Calculated properties

Task: estimate the HSE result for a (11-20) thin film of Ba6Pd2Zn (around 8 Å in thickness, indices relative to the ordered structure's axes, outermost Ba exchanged for La).
Answer: calculated E_gap 0.00 eV

Q: What does MACE-MPA-0 (machine-learned potential) give for a neutral missing palladium atom in LaPdBi2 in C2/m (32-atom supercell, referenced to the pure elements)?
A: The defect formation enthalpy ΔH_f is 0.83 eV.

Task: estimate the BLYP result for a gallium-for-germanium substitution in K4Au7Ge2 in R-3m (1 in every 4 substituted) (remark: doubtful: it includes the strain energy of another functional's geometry).
Answer: substitutional energy -0.31 eV

Q: What does DFT-LDA give for a neutral selenium antisite on the sulfur site (next to 2 Hf and 1 Ti) in a sheet of Hf2TiS4Se2 (periodic cell with 27 atoms)?
A: The IP is 5.92 eV.

Task: estimate the r²SCAN result for a nitrogen-for-oxygen substitution (next to 2 Zr) in ordered PbZr0.5Ti0.5O3 in Cm (1 in every 18 substituted).
Answer: total spin moment per cell 1 μ_B and largest local magnetic moment (spin contribution) 0.686 μ_B

Task: estimate the PET-OMat-S (machine-learned potential) result for a barium-for-strontium substitution in Sr2Pt3AgSb4 in C222 (1 in every 6 substituted).
Answer: substitutional energy -0.15 eV

Q: What does r2SCAN+D3(BJ) give for an ultrathin sheet of Ta2CSb2 in R-3m (3 monolayers) (remark: doubtful)?
A: The cleavage energy is 0.42 J/m^2.

Task: estimate the r²SCAN result for a (10-10) thin film of PbSnS2 (thickness ≈ 8 Å, indexed as {211} in the underlying cubic cell, Sr substituted for the outermost Pb).
Answer: electron affinity (EA) 2.71 eV

Q: What does PET-OMat-S (machine-learned potential) give for Co2PtNi2 in R-3m?
A: The lowest optical-branch frequency at the BZ center (negative for an imaginary mode) is 69.25 1/cm.

Task: estimate the GGA-PBEsol result for CsNiI3 in P63/mmc (remark: not the ground state).
Answer: largest local magnetic moment (spin contribution) 1.232 μ_B

Task: estimate the HSE result for a neutral copper antisite on the zirconium site in Cu2MnZrS4 in Fmm2 (periodic cell with 32 atoms).
Answer: calculated energy gap between occupied and unoccupied states 0.000 eV

Task: estimate the r2SCAN+D3(BJ) result for an ultrathin sheet of Hf3S5Te in P31m (2 monolayers).
Answer: cleavage energy 0.31 J/m^2

Q: What does r²SCAN give for Sn3ZnO4 in Amm2?
A: The reciprocal of the direction-averaged inverse hole effective mass is 0.788 m_0.

Task: estimate the HSE result for a lutetium-for-magnesium substitution in MgB4 in Pnma (1 in every 8 substituted).
Answer: substitutional energy -0.62 eV

Task: estimate the DFT-LDA result for MgMoO4 in P4/nbm.
Answer: calculated E_gap 2.05 eV
As measured, MgMoO4 (C2/m) has an optical gap of 4.97 eV (the energy at which the edge's Urbach tails converge, from 100 to 500 K, by optical absorption, on a single crystal).

Q: What does r²SCAN give for the Pt2ZnSi2(110) surface in C2/m (slab thickness = 12.4 Å)?
A: The density of states within about 0.2 eV of the Fermi energy is 0.243 states/eV per atom.

Q: What does r²SCAN give for a neutral missing scandium atom (site 3 of 3) in YScN2 in C2 (periodic cell with 36 atoms)?
A: The mean outward displacement of first-shell atoms from the defect site is 0.227 Å and the greatest distance moved by any host atom is 0.258 Å.

Task: estimate the OFR2 result for MnPdCo3Ni3 in Pm.
Answer: total magnetic moment per atom 1.39 μ_B/atom

Q: What does r2SCAN+D3(BJ)-ATM give for V5Mo4 in I4/mmm?
A: The density of states within about 0.2 eV of the Fermi energy is 0.898 states/eV per atom.

Q: What does r2SCAN+rVV10 give for the (110) surface of CrAu8 in I4/mmm (12.2 Å film) (remark: doubtful: it includes the strain energy of another functional's geometry)?
A: The γ_surf is 1.32 J/m^2.

Task: estimate the GGA-PBEsol result for the NbRhAu(110) surface in I4mm (slab thickness = 11.9 Å).
Answer: work function Φ 4.94 eV

Q: What does HSE give for Mg2Ag3PdZn2 in Fmmm?
A: The V/N is 16.5 Å³ per atom.

Q: What does GGA-PBEsol give for the La3Fe2N3P2(100) surface in I4/mmm (slab thickness = 3.8 Å)?
A: The work function Φ is 2.54 eV.

Task: estimate the HSE12 result for a hafnium-for-zirconium substitution (next to 6 Te) in a sheet of ordered ZrSe0.5Te1.5 (1 in every 12 substituted).
Answer: calculated widest band gap in the vicinity of the Fermi level 0.395 eV and calculated energy gap between occupied and unoccupied states 0.395 eV

Task: estimate the r²SCAN result for Cs2YbBr4 in I4/mmm.
Answer: V/N 40.7 Å³ per atom

Task: estimate the DSH result for a neutral missing sulfur atom (3-fold site) in GaSeS in P1 (periodic cell with 36 atoms).
Answer: calculated widest band gap in the vicinity of the Fermi level 2.040 eV and calculated energy gap between occupied and unoccupied states 2.040 eV

Q: What does GGA-PBEsol give for Sr5N2Se2 in C2/m (remark: doubtful)?
A: The orientationally averaged electronic relative permittivity ε_r,∞ is 6.415 and the zero-frequency electronic refractive index (directional average) is 2.533.

Q: What does GGA-PBEsol give for a neutral missing cesium atom (10-fold site) in Cs3MnCl5 in I4/mcm (36-atom supercell, referenced to the pure elements)?
A: The defect formation enthalpy ΔH_f is 4.08 eV.

Q: What does r2SCAN+rVV10 give for K2BaMnV2O8 in P-3m1?
A: The largest local magnetic moment (spin contribution) is 4.368 μ_B.

Task: estimate the r²SCAN result for the BeCd3Te4(100) surface in I-42m (slab thickness = 9.4 Å).
Answer: γ_surf 0.75 J/m^2

Task: estimate the GGA-PBEsol result for the FeRh5Ga4(110) surface in P4/mmm (slab thickness = 8.4 Å).
Answer: work function Φ 4.92 eV

Q: What does SCAN0 give for beta-CuCNS in R3m?
A: The calculated widest band gap in the vicinity of the Fermi level is 4.359 eV and the calculated energy gap between occupied and unoccupied states is 4.359 eV.
Measurements on CuCNS (R3m) find an optical gap of 3.6 eV (β, p-type, absorption edge at 345 nm, diffuse reflectance).